[HSE] orthorhombic potassium terbium chloride (K2TbCl5) (#62): maximum phonon frequency ω_max at Γ (HSE06, no NAC) = 255 1/cm, Raman scattering efficiency of the strongest peak above 50 cm⁻¹ (HSE06) = 31.4 10⁻⁹ per cm and steradian, HSE06 Raman efficiency summed over all non-longitudinal modes above 50 cm⁻¹ = 97.3 10⁻⁹ per cm and steradian, area of the most intense Raman band as a percentage of the total spectral area (HSE06) = 32 %, position of the strongest Raman peak (HSE06) = 238 1/cm
[HSE] cubic RhSbS (#198): maximum phonon frequency ω_max at Γ (HSE06, no NAC) = 361 1/cm, dS/dΩ of the strongest Raman line within 150–450 cm⁻¹ (HSE06) = 4312.5 10⁻⁹ per cm and steradian, HSE06 differential Raman cross section per unit volume summed over all non-LO lines between 150 and 450 cm⁻¹ = 10180.0 10⁻⁹ per cm and steradian, area of the most intense Raman band in the 150–450 cm⁻¹ range as a percentage of the full-spectrum area (HSE06) = 34 %, dominant Raman peak position (HSE06, 150–450 cm⁻¹ window) = 201 1/cm
[HSE] trigonal manganese tantalum oxide (Mn4Ta2O9) (#165): maximum phonon frequency ω_max at Γ (HSE06, no NAC) = 799 1/cm, Raman scattering efficiency of the strongest peak above 50 cm⁻¹ (HSE06) = 450.7 10⁻⁹ per cm and steradian, HSE06 Raman efficiency summed over all non-longitudinal modes above 50 cm⁻¹ = 857.9 10⁻⁹ per cm and steradian, area of the most intense Raman band as a percentage of the total spectral area (HSE06) = 53 %, position of the strongest Raman peak (HSE06) = 799 1/cm; vs experiment: highest zone-centre phonon 789 cm⁻¹ (polycrystal, 295 K, Raman)
[HSE] LaBi2O4Cl (P4/mmm): maximum phonon frequency ω_max at Γ (HSE06, no NAC) = 530 1/cm, HSE06 I_IR of the most intense line = 4720 km/mol per formula unit, volume-normalised total infrared band strength at the HSE06 level = 50.80 km/mol per Å³, HSE06 IR intensity ratio I_max/ΣI = 65 %, wavenumber of the most intense infrared band calculated with HSE06 = 260 1/cm